First-principles data

With revPBE, we obtain for Sn3SiO8 (R-3) (remark: doubtful: it includes the strain energy of another functional's geometry) an energy of formation of -1.48 eV per atom. Calculations on Zr3Ti3C4 (P3m1) with DFT-LDA (remark: doubtful: it includes the strain energy of another functional's geometry) yield an energy of formation of -0.75 eV per atom. Calculations on LaO3Sc (R3c, #161) with GGA-PBE yield an energy of formation of -3.52 eV per atom. Experiment gives Si3N4 (P31c) a formation enthalpy of -828.7 kJ/mol (powder, 298.15 K, fluorine combustion calorimetry). With PBE+D4, we obtain for alpha-trisilicon tetranitride (P31c, #159) (remark: doubtful: it includes the strain energy of another functional's geometry) an energy of formation of -1.22 eV per atom. Calculations on HfNbO8Si2 (P-4m2, #115) with GGA-PBE yield an energy of formation of -2.37 eV per atom. With MACE-MPA-0+D3(BJ) (machine-learned potential), we obtain for Al5As4Sb (R3m, #160) an energy of formation of -0.34 eV per atom. With DFT-LDA, we obtain for AgAsO2 (P4mm, #99) (remark: doubtful: it includes the strain energy of another functional's geometry) an energy of formation of -0.59 eV per atom. In experiments on AlPt3 (P4/mbm), the formation enthalpy is -280 kJ/mol (quoted from the de Boer 1988 and Pretorius 1991 compilations). Calculations on AlPt3 (Pm-3m, #221) with DFT-LDA yield an energy of formation of -0.72 eV per atom. Calculations on Cd4MgS5 (I-4m2, #119) with PET-OMat-S (machine-learned potential) yield an energy of formation of -0.80 eV per atom. In the lab, CuSe (P63/mmc) shows a formation enthalpy of -39.5 kJ/mol (298 K). Calculations on klockmannite CuSe (P63/mmc) with optB86b-vdW (remark: doubtful: it includes the strain energy of another functional's geometry) yield an energy of formation of -0.10 eV per atom. With GGA-PBE, we obtain for HfMo4N6Zr (P-3m1, #164) an energy of formation of -0.70 eV per atom. Calculations on Ge2S2SeTe (P3m1, #156) with vdW-DF-cx (remark: doubtful: it includes the strain energy of another functional's geometry) yield an energy of formation of -0.19 eV per atom. Calculations on NaLaSbI (P4/mmm) with GGA-PBE yield an energy of formation of -1.18 eV per atom. Calculations on CdO6Ti2Zn (R3, #146) with GGA-PBEsol yield an energy of formation of -2.38 eV per atom. With DFT-LDA, we obtain for InGa2P3 (P3m1) (remark: doubtful: it includes the strain energy of another functional's geometry) an energy of formation of -0.31 eV per atom. With GGA-PBE, we obtain for As2Ga6PSb3 (P3m1, #156) an energy of formation of -0.22 eV per atom. With r2SCAN+SOC, we obtain for N5Nb3Zr2 (R-3m, #166) (remark: doubtful: it includes the strain energy of another functional's geometry) an energy of formation of -1.44 eV per atom. Calculations on Al5As2InN4 (Cm, #8) with GGA-PBEsol yield an energy of formation of -0.59 eV per atom. With AM05, we obtain for potassium tetrathioantimonate (I-43m, #217) (remark: doubtful: it includes the strain energy of another functional's geometry) an energy of formation of -0.83 eV per atom. Calculations on Al2F9Sc (P4/mmm, #123) with GGA-PBEsol yield an energy of formation of -3.69 eV per atom. Calculations on Na3LiS4 (P-3m1) with PET-MAD-S 1.6+D3(BJ) (machine-learned potential) yield an energy of formation of -1.10 eV per atom. Calculations on β-tritin tetranitride with GGA-PBE yield an energy of formation of 0.44 eV per atom. With SCAN, we obtain for TiMo3Se3Te5 (P3m1) (remark: doubtful: it includes the strain energy of another functional's geometry) an energy of formation of -0.51 eV per atom. With MACE-MPA-0 (machine-learned potential), we obtain for zinc indium selenide (Aem2, #39) an energy of formation of -0.60 eV per atom.